Calculated properties

vdW-DF2 run on SrNiBr6 (space group R-3m) finished: volume per atom = 32.8 Å³ per atom
PBEsol run on SrV2O6 (space group C2/m) finished: volume per atom = 16.4 Å³ per atom [lab value: SrV2O6 (Pnma): volume 12.49 Å³/atom (diffraction)]
PBEsol run on rhombohedral Sr₂ScBiO₆ (space group R3̄) finished: volume per atom = 13.7 Å³ per atom
r2SCAN run on TaZr2Mo5 (space group I4/mmm) finished: volume per atom = 17.3 Å³ per atom